First-principles data

We ran BLYP on monoclinic InSc₄B₂N₇ [Cm] (+1% biaxial strain in the (001) plane) and found that its computed band-gap energy is 1.08 eV.
We ran HSE06@PBE on rhombohedral AlInO₃ [R3m] (-1% biaxial strain in the (11-20) plane) and found that its computed band-gap energy is 3.92 eV.
As measured, LaLuO3 (Pnma) has an optical gap of 5.6 eV (at an unstated temperature, on a single crystal). We ran HSE06 hybrid DFT on LaLuO3 [P3m1] (+1.6% biaxial strain in the (0001) plane) and found that its computed band-gap energy is 5.69 eV.
We ran r²SCAN+D3(BJ) on SnGeSSe3 [P3m1] and found that its computed band-gap energy is 0.35 eV.
When hexagonal GaInS₂ [P6̄m2] is calculated with HSE06@PBE, the computed band-gap energy is 1.77 eV.
When AgAlMo2O8 [P2] (-3% biaxial strain in the (001) plane) is calculated with HSE06@PBE, the computed band-gap energy is 2.42 eV.
We ran PBE0@PBE on tetragonal ZrHf₃O₈ [P4̄m2] and found that its computed band-gap energy is 7.05 eV.
Measurements on unstrained Ta2O5 (phase not stated) find a band gap of 4.0 eV (approximate). We ran DFT (PBEsol) on orthorhombic Ta₂O₅ [Pmm2] (-1.5% uniaxial strain along [010]) and found that its computed band-gap energy is 2.04 eV.
When CdTe (P63mc) is measured, the band gap is 1.47 eV (film, UV-Vis absorption). We ran HSE06@PBE on wurtzite CdTe [P6₃mc] and found that its computed band-gap energy is 1.48 eV.
Measurements on CsI (Pm-3m) find a band gap of 6.4 eV (B2 (CsCl type), at zero pressure). We ran DFT (PBE) on CsCl-type CsI [Pm3̄m] and found that its computed band-gap energy is 3.67 eV.
Experiment gives Bi2Mg3 (amorphous) an optical gap of 0.26 eV (film, 85 K, as deposited, unannealed, optical absorption). We ran HSE06 hybrid DFT on trigonal Bi₂Mg₃ [P3̄m1] (on the lattice of Mg3Sb2) and found that its computed band-gap energy is 0.24 eV.
In experiments on Si0.5Ge0.5 (alloy, amorphous), the optical gap is 1.43 eV (film, hydrogenated a-Si,Ge:H, about 50 at.% Ge, magnetron sputtered, Tauc plot). We ran GW (G0W0@LDA) on wurtzite SiGe [P63mc] (+1.2% uniaxial strain along [11-20]) and found that its computed band-gap energy is 0.60 eV.
When monoclinic SnCu₄SiO₈ [P2/m] (+3% biaxial strain in the (001) plane, other dimensions held) is calculated with DFT-LDA, the computed band-gap energy is 0.00 eV.
When Ga5Al3N8 [P3m1] is calculated with WC, the computed band-gap energy is 2.52 eV.
We ran HSE06@PBE on a nanosheet of Ga₂TeSe and found that its computed band-gap energy is 1.97 eV.
When antifluorite PtK₂Cl₆ is calculated with GW (G0W0@PBE), the computed band-gap energy is 4.01 eV.
When Al3GaO6 (alloy, R-3c) is measured, the band gap is 7.88 eV (film, XPS energy-loss onset). When rhombohedral Al₃GaO₆ [R3̄] is calculated with GW (G0W0@PBE), the computed band-gap energy is 7.30 eV.
We ran r2SCAN meta-GGA on orthorhombic TiGeO₄ [Pmn2₁] (on the lattice of SnGeO4) and found that its computed band-gap energy is 1.93 eV.
When hexagonal Mo₃WS₈ [P6̄m2] (-0.75% uniaxial strain along [11-20]) is calculated with WC (remark: doubtful: the k-points may have missed a band edge, or a crossing of bands), the computed band-gap energy is 0.72 eV.
We ran rev-vdW-DF2 on trigonal Pt₅SSe₆Te₃ [P3m1] (+1% biaxial strain in the (0001) plane) and found that its computed band-gap energy is 0.00 eV.
In experiments on ZrBaO3 (Pm-3m), the band gap is 5.1 eV (powder, UV-vis diffuse reflectance). We ran DFT (PBEsol) on cubic ZrBaO₃ [Pm3̄m] and found that its computed band-gap energy is 3.11 eV.
When tetragonal AgSrOF [P4/nmm] (at 8 GPa) is calculated with GLLB-SC, the computed band-gap energy is 1.73 eV.
When a sheet of CdSn5O6 is calculated with DFT (PBE), the computed band-gap energy is 1.89 eV.
When TaBiO4 (phase not stated) is measured, the band gap is 2.7 eV. We ran WC on tetragonal TaBiO₄ [I4₁/a] and found that its computed band-gap energy is 3.31 eV.
When AlF3 (R-3c) is measured, the band gap is 11.0 eV (approximate value). When alpha-AlF₃ [R3̄c] is calculated with GW (G0W0@PBE), the computed band-gap energy is 12.16 eV.
We ran PBE0@PBE on AgInSTe [Cc] (P1 order with 67% unlike pairs) and found that its computed band-gap energy is 1.61 eV.
We ran r2SCAN meta-GGA on rhombohedral AlHf₅SiC₃ [R3m] (+2% biaxial strain in the (0001) plane) and found that its computed band-gap energy is 0.00 eV.
When Sn6O5Se [Amm2] is calculated with HSE06@PBE, the computed band-gap energy is 0.70 eV.
When a nanosheet of Pb₂SSe (+1% biaxial strain in its plane) is calculated with r2SCAN meta-GGA, the computed band-gap energy is 1.73 eV.
We ran HSE06@PBE on tetragonal WSrO₄ [I4₁/amd] (on the lattice of CaWO4) and found that its computed band-gap energy is 6.34 eV.
When monoclinic Si₅GeN₈ [Pm] (+3% biaxial strain in the (001) plane) is calculated with DFT (PBE), the computed band-gap energy is 3.42 eV.
When hexagonal CdCaGe [P6̄2m] is calculated with AM05, the computed band-gap energy is 0.00 eV.